Computed values

* Ir$_{2}$Co$_{3}$ in No. 139: DFT (LDA) (remark: doubtful: it includes the strain energy of another functional's geometry) formation energy 0.07 eV per atom
* RbLi₂InCl₆ in No. 148, (11-20) surface, d_slab = 6.4 Å: DFT (r2SCAN) ionization potential 7.46 eV
* Ni5In in Cmmm, (100) surface, 3.6 Å film: DFT (LDA) density of states within about 0.2 eV of the Fermi level 1.622 states/eV per atom, spin polarisation near the Fermi level -61.40 %, largest spin moment on one atom 0.524 μB
* ordered Hg$_{0.5}$Zn$_{0.5}$C$_{2}$N$_{2}$S$_{2}$ in No. 1: DD-RSH-CAM calculated widest gap near the Fermi level 5.079 eV, calculated gap between filled and empty levels 5.079 eV
* InBSb$_{2}$ in No. 156: MS-B86bl volume 26.0 Å³ per atom
* Cd$_{2}$Hg$_{4}$SeS$_{5}$ in No. 1: MACE-MPA-0+D3(BJ) (machine-learned potential) transverse speed of sound in a polycrystal 1.372 km/s, elastic Debye temperature 155.2 K
* L21 Co$_{2}$MnGa: DFT (LDA) density of states within about 0.4 eV of the Fermi level 0.789 states/eV per atom, spin polarisation near the Fermi level 58.65 %, largest spin moment on one atom 2.592 μB [measured: ordered moment = 3 μB (L21, for Mn)]
* ScRuIn (10-10) surface in No. 189, 4.4 Å thick: MS1 density of states within about 0.2 eV of the Fermi level 0.646 states/eV per atom
* InGa2AlS6 in C2/c, (001) surface, 6.2 Å film: r2SCAN+SOC surface energy 0.38 J/m²
* GdGa$_{2}$ (10-11) surface in No. 191, 10.8 Å thick: DFT (PBEsol) net magnetic moment 2.37 μB per atom
* ordered Cd$_{0.5}$Zn$_{0.5}$Se$_{0.5}$Te$_{0.5}$ in No. 160, neutral selenium monovacancy, 28-atom cell, μ$_{i}$ = μ$_{i}$(pure element): DFT (PBEsol) formation energy 2.64 eV
* BaPtSnGe$_{2}$ in No. 107: vdW-DF3-opt2 density of states within about 0.4 eV of the Fermi level 0.371 states/eV per atom
* Zn$_{2}$SnSeS$_{3}$ in No. 8: SOGGA11 volume 26.2 Å³ per atom
* Ca3Mg4 in P63/m: r2SCAN+D3(BJ) volume 29.7 Å³ per atom
* Cu$_{2}$TeBr$_{6}$ in No. 148, neutral bromine monovacancy, supercell of 36 atoms: rVV10 net spin moment of the cell 1 μB, largest spin moment on one atom 0.303 μB
* Ni$_{2}$AgSn, slab cut parallel to the (100) plane, film thickness ca. 9 Å, {0001} surface in the underlying hexagonal setting, Ge substitution at the outermost Sn positions: hybrid DFT (HSE06) calculated band gap 0.00 eV
* Ti$_{4}$GaSn in No. 187: DFT (r2SCAN) volume 17.1 Å³ per atom
* ordered MoSe$_{1.5}$Te$_{0.5}$ in No. 12, free-standing 2D crystal, 1 ML: rVV10 formation energy -0.38 eV per atom
* alpha-cristobalite GeO$_{2}$ in No. 92, neutral germanium monovacancy, supercell of 24 atoms: DFT (LDA) net spin moment of the cell 4 μB, largest spin moment on one atom 0.991 μB
* Ti$_{2}$TaNi (110) surface in No. 123, 4.2 Å thick: DFT (r2SCAN) surface energy 2.13 J/m²
* NiSe in No. 166: rVV10 volume 18.6 Å³ per atom [measured: NiSe (P63/mmc): volume = 15.51 Å³/atom (diffraction)]
* MoNi2Al in P4/mmm, (110) surface, 7.6 Å film: WC density of states within about 0.2 eV of the Fermi level 0.796 states/eV per atom
* CrMo$_{2}$CN$_{2}$ in No. 187: PET-OMat-S (machine-learned potential) bulk modulus 273 GPa
* RbNiBr$_{3}$ (11-20) surface in No. 194, 7.2 Å thick: hybrid DFT (HSE06) (remark: not the ground state) mean distance to the nearest neighbour 2.724 Å, distance between the film's outermost nuclei 6.839 Å, shortest distance between two atoms 2.500 Å
* Mn$_{2}$RuSn (110) surface in No. 216, 6.4 Å thick: DFT (PBEsol) work function 4.52 eV
* Zr$_{4}$VN$_{4}$ in No. 87: MS-PBEl density of states within about 0.2 eV of the Fermi level 0.376 states/eV per atom
* Co$_{2}$Pd$_{3}$Ni$_{3}$ in No. 8, platinum on the palladium site (next to 2 Co, 5 Ni and 5 Pd), 1 out of 9: vdW-DF2 density of states within about 0.4 eV of the Fermi level 1.334 states/eV per atom, spin polarisation near the Fermi level -60.02 %, net spin moment of the cell 19.07 μB, largest spin moment on one atom 1.805 μB
* Pd$_{12}$Sn$_{3}$Bi in No. 123, neutral interstitial palladium, 32-atom cell, μ$_{i}$ = μ$_{i}$(pure element): MACE-MPA-0 (machine-learned potential) formation energy 3.42 eV
* ordered AlP$_{0.5}$Sb$_{0.5}$ in No. 166: DFT (PBEsol) volume 19.3 Å³ per atom
* K$_{2}$CuVS$_{4}$ (100) surface in No. 70, 5.3 Å thick: r2SCAN+rVV10 (remark: doubtful: it includes the strain energy of another functional's geometry) surface energy 0.97 J/m²
* GaAlO$_{3}$ in No. 8, neutral gallium-on-aluminum antisite (site 1 of 3), supercell of 30 atoms: DFT (PBEsol) calculated widest gap near the Fermi level 2.781 eV, calculated gap between filled and empty levels 2.781 eV [measured: GaAlO3 (alloy, R-3c): band gap = 6.45 eV (film, XPS energy-loss onset)]
* BaCu$_{2}$Ge in No. 12: HISS density of states within about 0.4 eV of the Fermi level 0.284 states/eV per atom